{"formula": "ordered Sn₀.₅Si₁.₅GeC", "sg": "P3m1, #156", "xc": "LDA", "N(E) within ~0.2 eV of EF [states/eV per atom]": 0.189}
{"formula": "RuNiBi₂", "sg": "P3̄m1, #164", "case": "+1.6% biaxial strain in the (0001) plane", "xc": "PBEsol", "N(E) within ~0.2 eV of EF [states/eV per atom]": 0.785}
{"formula": "TiMoRu₂", "sg": "P4/mmm, #123", "case": "+1% uniaxial strain along [001]", "xc": "AM05", "N(E) within ~0.2 eV of EF [states/eV per atom]": 0.774, "mean magnitude of the group velocity on the Fermi surface [10⁵ m/s]": 4.322}
{"formula": "CSi₅", "sg": "P3m1, #156", "xc": "r²SCAN", "N(E) within ~0.2 eV of EF [states/eV per atom]": 0.064, "G_Hill [GPa]": 73.29, "E_Hill [GPa]": 179.6, "elastic tensor component C11 [GPa]": 189.7, "elastic tensor component C12 [GPa]": 55.44, "elastic tensor component C13 [GPa]": 55.09}
{"formula": "ordered Hf₀.₄Ti₀.₆N", "sg": "Immm, #71", "case": "+3% biaxial strain in the (010) plane", "xc": "PBE", "N(E) within ~0.2 eV of EF [states/eV per atom]": 0.387}
{"formula": "Fe₂Pt₂Co₃", "sg": "I4/mmm, #139", "xc": "PBE", "N(E) within ~0.2 eV of EF [states/eV per atom]": 1.072, "spin polarisation near the Fermi level [%]": -68.07, "maximum spin magnetic moment on a single atom [μ_B]": 2.763}
{"formula": "ordered RbBa₁.₅Sr₁.₅", "sg": "R3m, #160", "xc": "PBE+SOC", "N(E) within ~0.2 eV of EF [states/eV per atom]": 1.450}
{"formula": "PdNiGeSi", "sg": "P4mm, #99", "case": "-0.8% biaxial strain in the (100) plane", "xc": "RPBE", "N(E) within ~0.2 eV of EF [states/eV per atom]": 0.293}
{"formula": "CuZnO₂", "sg": "P4̄m2, #115", "xc": "optB88-vdW", "remark": "doubtful: the run may have ended in a false, metastable or unconverged electronic or spin state", "N(E) within ~0.2 eV of EF [states/eV per atom]": 0.914, "mean magnitude of the group velocity on the Fermi surface [10⁵ m/s]": 1.655, "maximum spin magnetic moment on a single atom [μ_B]": 0.000}
{"formula": "hcp gold", "xc": "PBE", "remark": "doubtful", "N(E) within ~0.2 eV of EF [states/eV per atom]": 0.314, "structural energy difference ΔE relative to the fcc phase [meV atom⁻¹]": 12.05}
{"formula": "MoCrSi₂", "sg": "P2₁, #4", "case": "-2.4% biaxial strain in the (001) plane", "xc": "PBEsol", "N(E) within ~0.2 eV of EF [states/eV per atom]": 0.887, "total energy per atom referenced to zero strain [meV atom⁻¹]": 20.53, "average in-plane normal stress (+ tensile, − compressive) [GPa]": -10.79}
{"formula": "SrTiNi2Zn", "sg": "Amm2", "case": "+2% biaxial strain in the (001) plane", "xc": "r²SCAN", "N(E) within ~0.2 eV of EF [states/eV per atom]": 0.836, "total energy per atom referenced to zero strain [meV atom⁻¹]": 2.890, "average in-plane normal stress (+ tensile, − compressive) [GPa]": 1.297}
{"formula": "Ni₃Fe", "sg": "R3̄m, #166", "case": "+2% biaxial strain in the (0001) plane, other dimensions held", "xc": "PBEsol", "N(E) within ~0.2 eV of EF [states/eV per atom]": 1.247, "mean magnitude of the group velocity on the Fermi surface [10⁵ m/s]": 2.608, "spin polarisation near the Fermi level [%]": -70.67, "maximum spin magnetic moment on a single atom [μ_B]": 2.524, "total energy per atom referenced to zero strain [meV atom⁻¹]": 12.82, "average in-plane normal stress (+ tensile, − compressive) [GPa]": 9.530, "expt.": "unstrained Ni3Fe (Pm-3m): ordered moment = 2.75 μB (for Fe, neutron diffraction)"}
{"formula": "ordered W₀.₂₅Mo₀.₇₅N", "sg": "C2/m, #12", "case": "-3% uniaxial strain along [010]", "xc": "PBEsol", "N(E) within ~0.2 eV of EF [states/eV per atom]": 0.453, "total energy per atom referenced to zero strain [meV atom⁻¹]": 15.60, "σ_uniaxial (tensile > 0) [GPa]": -16.62}
{"formula": "HgPbF₆", "sg": "P4/mmm, #123", "xc": "r²SCAN", "N(E) within ~0.2 eV of EF [states/eV per atom]": 0.125}
{"formula": "Cd₃SSe₂", "sg": "I4/mmm, #139", "xc": "PBEsol", "N(E) within ~0.2 eV of EF [states/eV per atom]": 0.237}